Simulation summary

PBEsol run on Zr₂NbV₂Re [C2/m], biaxially strained by -1.5% in the (010) plane finished: lattice constant a = 8.829 Å, lattice constant b = 5.367 Å, lattice constant c = 5.175 Å, density = 9.224 g/cm³, mean distance to the nearest neighbour = 2.721 Å, shortest distance from Re to its first shell of neighbours = 2.583 Å
r2SCAN run on stannite-type Cu₂HgSiTe₄, +1.5% uniaxial deformation along [110] finished: lattice constant a = 6.200 Å, lattice constant c = 11.73 Å, density = 6.380 g/cm³, mean distance to the nearest neighbour = 2.599 Å, shortest distance from Cu to its first shell of neighbours = 2.574 Å, longest distance from Cu to its first shell of neighbours = 2.581 Å [expt.: unstrained Cu2HgSiTe4 (stannite, I-42m): a = 6.092, c = 11.831 Å (300 K), density 6.551 g/cm³ (300 K, X-ray)]
r2SCAN run on Li₂MgZrO₄ [I4̄m2] finished: lattice constant a = 4.209 Å, lattice constant c = 8.955 Å, density = 4.050 g/cm³, mean distance to the nearest neighbour = 2.095 Å, shortest distance from Li to its first shell of neighbours = 2.108 Å, longest distance from Li to its first shell of neighbours = 2.362 Å
PBE run on Pb₂ZrTiO₆ [Pmm2], biaxially strained by -1.5% in the (100) plane finished: lattice constant a = 4.114 Å, lattice constant b = 5.689 Å, lattice constant c = 5.854 Å, density = 7.871 g/cm³, mean distance to the nearest neighbour = 2.057 Å, shortest distance from Pb to its first shell of neighbours = 2.377 Å
PBE run on ordered Sc₀.₅In₀.₅N [R3̄m], +1.5% uniaxial deformation along [0001] finished: lattice constant a = 3.274 Å, lattice constant c = 15.98 Å, density = 6.306 g/cm³, mean distance to the nearest neighbour = 2.292 Å, shortest distance from In to its first shell of neighbours = 2.355 Å, longest distance from In to its first shell of neighbours = 2.355 Å
PBE run on CaCo₂Ge₂ [I4/mmm] finished: lattice constant a = 3.966 Å, lattice constant c = 10.35 Å, density = 6.187 g/cm³, mean distance to the nearest neighbour = 2.489 Å [expt.: a = 4, c = 10.33 Å]
PBEsol run on ordered Hf₀.₂₅Zr₀.₇₅Se₂ [I4̄2m] finished: lattice constant a = 6.491 Å, lattice constant c = 13.30 Å, density = 6.425 g/cm³, mean distance to the nearest neighbour = 2.634 Å
PBE run on Mg3CdZn2O6 [Cm], -2% biaxial strain in the (001) plane finished: lattice constant a = 11.91 Å, lattice constant b = 3.279 Å, lattice constant c = 8.048 Å, density = 4.476 g/cm³, mean distance to the nearest neighbour = 1.999 Å, shortest distance from O to its first shell of neighbours = 1.955 Å
PBE+U run on EuSnGe₂P₃ [Pmc2₁] finished: lattice constant a = 3.789 Å, lattice constant b = 8.588 Å, lattice constant c = 10.25 Å
PBEsol run on LuYO₃ [P3m1], under 10 GPa finished: lattice constant a = 3.540 Å, lattice constant c = 5.529 Å, density = 8.632 g/cm³, mean distance to the nearest neighbour = 2.191 Å, mean distance from the Lu site to its 7 nearest neighbours = 2.267 Å
PBEsol run on FeTe, 2D sheet (remark: doubtful: the cells may be in different spin or electronic states, so their differences needn't come from the stated change) finished: lattice constant a = 3.551 Å, mean distance to the nearest neighbour = 2.528 Å, height between the outermost atoms = 3.646 Å
PBEsol run on KYHf₂Se₆ [Amm2] finished: lattice constant a = 10.27 Å, lattice constant b = 7.210 Å, lattice constant c = 7.501 Å, density = 5.735 g/cm³, mean distance to the nearest neighbour = 2.697 Å
PBEsol run on VNbO₄ [Cmmm], -2% uniaxial deformation along [100] finished: lattice constant a = 6.437 Å, lattice constant b = 6.642 Å, lattice constant c = 2.989 Å, density = 5.401 g/cm³, mean distance to the nearest neighbour = 1.963 Å, shortest distance from Nb to its first shell of neighbours = 1.966 Å
r2SCAN run on PtSn4-type IrSn₄, biaxially strained by -0.75% in the (001) plane finished: lattice constant a = 6.296 Å, lattice constant b = 11.58 Å, lattice constant c = 6.320 Å, density = 9.618 g/cm³, mean distance to the nearest neighbour = 2.751 Å, shortest distance from Ir to its first shell of neighbours = 2.751 Å
PBE run on Fe3RhCo2 [Pmma], +1.6% uniaxial strain along [001] finished: lattice constant a = 5.764 Å, lattice constant b = 2.879 Å, lattice constant c = 8.866 Å, density = 8.767 g/cm³, mean distance to the nearest neighbour = 2.491 Å, shortest distance from Co to its first shell of neighbours = 2.454 Å
PBE run on GeSiN2O [P21] finished: lattice constant a = 5.410 Å, lattice constant b = 5.027 Å, lattice constant c = 5.429 Å, density = 3.643 g/cm³, mean distance to the nearest neighbour = 1.707 Å, β of the conventional cell = 116.7 °